Simulation summary

vdW-DF run on Cu8Ca4SiGeAs6 (I-42m, #121) finished: density of electronic states g(E) within roughly 0.4 eV on either side of the Fermi level = 0.278 states/eV per atom
vdW-DF3-opt1 run on nickel copper tin antimonide Ni5Cu4Sn2Sb (P3m1, #156) finished: density of electronic states g(E) within roughly 0.4 eV on either side of the Fermi level = 0.558 states/eV per atom
TM run on orthorhombic CoMnSi (Pnma, #62), +2% [010] uniaxial strain, lateral dimensions fixed finished: density of electronic states g(E) within roughly 0.4 eV on either side of the Fermi level = 0.471 states/eV per atom, DOS spin polarization near EF = -28.73 %, largest on-site spin moment = 3.161 μB; vs observed: unstrained CoMnSi (Pnma): ordered moment 2.6 μB (for Mn, at 4.2 K, by neutron diffraction)
PBEsol run on AgCuHgSnSe4 (Ama2) finished: density of electronic states g(E) within roughly 0.4 eV on either side of the Fermi level = 0.305 states/eV per atom, energy relative to the ordered I-4 structure = 40.24 meV per atom
HSE06 run on GaAlCu3NiHf2 (P3m1, #156) finished: density of electronic states g(E) within roughly 0.4 eV on either side of the Fermi level = 0.296 states/eV per atom
PBEsol run on intermetallic Y3Pd2Al7 (R-3m, #166) finished: density of electronic states g(E) within roughly 0.4 eV on either side of the Fermi level = 0.492 states/eV per atom
rSCAN run on In3AlP2Bi2 (P1, #1) finished: density of electronic states g(E) within roughly 0.4 eV on either side of the Fermi level = 0.067 states/eV per atom
r2SCAN run on intermetallic Y2ScRu9 (R-3m, #166), using the Y2ScFe9 cell parameters finished: density of electronic states g(E) within roughly 0.4 eV on either side of the Fermi level = 1.046 states/eV per atom, DOS spin polarization near EF = -2.84 %, largest on-site spin moment = 0.618 μB
PBEsol run on intermetallic FePt6Ag (I4/mmm, #139) finished: density of electronic states g(E) within roughly 0.4 eV on either side of the Fermi level = 1.017 states/eV per atom, largest on-site spin moment = 3.172 μB
vdW-DF-cx run on intermetallic La2Ag3Al (Fmmm, #69) finished: density of electronic states g(E) within roughly 0.4 eV on either side of the Fermi level = 0.824 states/eV per atom
r2SCAN+SOC run on Y2Cu4As5 (I4/mmm) finished: density of electronic states g(E) within roughly 0.4 eV on either side of the Fermi level = 0.300 states/eV per atom
r2SCAN run on PtPdV6Si4 (Pm), -1% uniaxial strain along [010] finished: density of electronic states g(E) within roughly 0.4 eV on either side of the Fermi level = 0.673 states/eV per atom, strain energy per atom = 0.628 meV per atom, uniaxial stress σ (positive in tension) = -1.234 GPa
r2SCAN run on barium gold vanadium selenide BaAu2VSe4 (I222, #23), treated as non-magnetic finished: density of electronic states g(E) within roughly 0.4 eV on either side of the Fermi level = 0.621 states/eV per atom
HSE06 run on Ti2VSi3C6 (P3m1, #156), -1% strain applied along the [11-20] axis finished: density of electronic states g(E) within roughly 0.4 eV on either side of the Fermi level = 0.178 states/eV per atom
r2SCAN run on MoNbS4 (Pmmn) finished: density of electronic states g(E) within roughly 0.4 eV on either side of the Fermi level = 0.482 states/eV per atom
PBEsol run on U4B3C5 (Pmm2, #25), +1.2% strain applied along the [100] axis finished: density of electronic states g(E) within roughly 0.4 eV on either side of the Fermi level = 1.115 states/eV per atom, strain energy per atom = 1.357 meV per atom, uniaxial stress σ (positive in tension) = 2.932 GPa